Simulation summary

Task: estimate the HSE06 result for orthorhombic barium trisulfide (Aea2).
Answer: a 7.094 Å, unit-cell edge length b 8.556 Å, unit cell dimension c 7.619 Å, ρ 3.354 g/cm^3, mean nearest-neighbor separation 2.336 Å and shortest interatomic distance d$_{min}$ 2.068 Å
Experimentally, BaS3 (P-421m) has a density of 3.94 g/cm³.

Task: estimate the r2SCAN result for tetragonal Ta$_4$CdRh$_{11}$ (P4/mmm) (intermediate pair).
Answer: a 7.862 Å, unit cell dimension c 7.634 Å and shortest Cd–Cd distance 3.817 Å

Q: What does PBEsol give for a (110) slab of W$_2$IrRh (ca. 8 Å thick)?
A: The a is 3.872 Å, the unit-cell edge length b is 7.785 Å, the mean nearest-neighbor separation is 2.637 Å and the thickness between the outermost atoms is 5.683 Å.

Task: estimate the r2SCAN result for Se on the Te site (site 1 of 2) in orthorhombic ordered ZnS$_{0.25}$Te$_{0.75}$ (Amm2) (on 1 of 12 sublattice sites).
Answer: a 4.185 Å, unit-cell edge length b 8.365 Å, unit cell dimension c 11.81 Å, average distance from the dopant site to its 4 nearest neighbors 2.488 Å and lattice volume change on a per-atom basis -1.409 %

Task: estimate the r2SCAN result for Ba2Pt4NiGe3 (P-4m2).
Answer: a 4.450 Å and unit cell dimension c 10.26 Å

Q: What does r2SCAN give for Os on the Ru site in tetragonal Ta$_2$RuNiSn$_2$ (I$\bar{4}$2d) (on 1 of 4 sublattice sites)?
A: The a is 6.089 Å, the unit cell dimension c is 12.13 Å, the average distance from the dopant site to its 8 nearest neighbors is 2.661 Å and the lattice volume change on a per-atom basis is 0.307 %.

Task: estimate the PBEsol result for tetragonal Pb$_3$Sn$_2$S$_4$Se (I4mm).
Answer: a 4.153 Å, unit cell dimension c 29.41 Å, ρ 6.981 g/cm^3, mean nearest-neighbor separation 2.891 Å and shortest interatomic distance d$_{min}$ 2.820 Å

Task: estimate the r2SCAN result for Ni on the Pt site (next to 3 Mg and 6 Sn) in hexagonal MgPtSn (P$\bar{6}$2m) (on 1 of 9 sublattice sites).
Answer: a 7.428 Å, unit cell dimension c 3.535 Å, average distance from the dopant site to its 9 nearest neighbors 2.745 Å and lattice volume change on a per-atom basis -1.786 %

Task: estimate the r2SCAN result for I substituting for Se in MgHg3Se4 (P-43m) (1 in 16).
Answer: a 6.188 Å, average distance from the dopant site to its 4 nearest neighbors 3.100 Å and lattice volume change on a per-atom basis 3.005 %

Q: What does r2SCAN+rVV10 give for Sb substituting for Sn (site 2 of 2) in NbMoSn2S8 (Pmm2) (1 in 4)?
A: The a is 3.423 Å, the unit-cell edge length b is 12.07 Å, the unit cell dimension c is 6.199 Å, the average distance from the dopant site to its 6 nearest neighbors is 2.658 Å and the lattice volume change on a per-atom basis is 0.442 %.

Task: estimate the r2SCAN result for tetragonal MgZn$_5$O$_6$ (P$\bar{4}$m2).
Answer: a 3.227 Å and unit cell dimension c 13.60 Å

Q: What does r2SCAN give for Ga substituting for Sn in Rb2SnAs2 (Ibam) (10% Ga)?
A: The a is 7.495 Å, the unit-cell edge length b is 14.12 Å, the unit cell dimension c is 6.918 Å, the average distance from the dopant site to its 4 nearest neighbors is 2.525 Å and the lattice volume change on a per-atom basis is -0.699 %.

Q: What does r2SCAN+D3(BJ) give for Sb on the Se site (site 2 of 6) in trigonal HfZr$_3$Se$_6$Te$_2$ (P3m1) (on 1 of 24 sublattice sites)?
A: The a is 3.825 Å, the average distance from the dopant site to its 3 nearest neighbors is 2.846 Å and the lattice volume change on a per-atom basis is -0.054 %.

Task: estimate the HSE06+D3 result for rhombohedral TiP$_2$S$_6$ (R3).
Answer: a 5.997 Å, unit cell dimension c 19.70 Å, ρ 2.453 g/cm^3, mean nearest-neighbor separation 2.066 Å and average layer-to-layer distance 6.568 Å

Task: estimate the HSE06 result for C on the O site (site 3 of 4) in orthorhombic NbVO$_5$ (Pnma) (on 1 of 20 sublattice sites).
Answer: a 11.96 Å, unit-cell edge length b 5.543 Å, unit cell dimension c 6.996 Å, mean dopant–nearest-neighbour distance 1.863 Å and lattice volume change on a per-atom basis 1.696 %

Q: What does PBEsol give for corundum vanadium sesquioxide (R$\bar{3}$c)?
A: The a is 4.775 Å and the unit cell dimension c is 14.23 Å.
Measurements on V2O3 (R-3c) find a = 4.954 Å (corundum, X-ray diffraction).